{"formula": "Sr₂CuP₂O₈", "sg": "#12", "xc": "DFT-PBEsol", "volume [A^3/atom]": 14.1}
{"formula": "Sr₄WSnO₈", "sg": "#123", "case": "uniaxial strain ∥ [100]: +1.5%", "xc": "MACE-MPA-0 (machine-learned potential)", "volume [A^3/atom]": 15.2}
{"formula": "CaYPd₄Si₂P₂", "sg": "#99", "xc": "SCAN", "volume [A^3/atom]": 16.6}
{"formula": "C₅H₅NTe₃", "sg": "#2", "xc": "r2SCAN+D3(BJ)", "volume [A^3/atom]": 14.8}
{"formula": "tetragonal CaTiO₃ perovskite", "case": "uniaxial strain ∥ [001]: -0.75%", "experimental value": "unstrained CaTiO3 (I4/mcm): volume = 11.76 Å³/atom (298 K, diffraction)", "xc": "rigid-ion Morse (force field)", "volume [A^3/atom]": 11.3}
{"formula": "alpha-Mg₂V₂O₇", "sg": "#14", "case": "uniaxial strain ∥ [010]: -3%", "experimental value": "unstrained Mg2V2O7 (P21/c): volume = 11.74 Å³/atom (diffraction)", "xc": "r2SCAN+D3(BJ)-ATM", "volume [A^3/atom]": 11.4}
{"formula": "CdO", "sg": "#225", "case": "uniaxial strain ∥ [001]: -1.5%", "experimental value": "unstrained CdO (Fm-3m): volume = 12.94 Å³/atom (diffraction)", "xc": "DFT-r2SCAN", "volume [A^3/atom]": 13.0}
{"formula": "Y₂Si₂Se₇", "sg": "#12", "xc": "DFT-r2SCAN", "volume [A^3/atom]": 28.4}
{"formula": "Nb₁₀Sn₇", "sg": "#162", "xc": "r2SCAN+SOC", "volume [A^3/atom]": 19.6}
{"formula": "ordered Sn₀.₅Ge₀.₅S₀.₅Se₁.₅", "sg": "#156", "case": "(0001)-plane biaxial strain: +0.8%", "xc": "BEEF-vdW", "volume [A^3/atom]": 26.8}
{"formula": "Tl₂S", "sg": "#164", "experimental value": "volume = 28.71 Å³/atom (diffraction)", "xc": "rMS-RPBEl", "volume [A^3/atom]": 35.3}
{"formula": "La₄RhAg₂In", "sg": "#166", "case": "(0001)-plane biaxial strain: +1%", "xc": "PET-OMAD-S (machine-learned potential)", "volume [A^3/atom]": 26.4}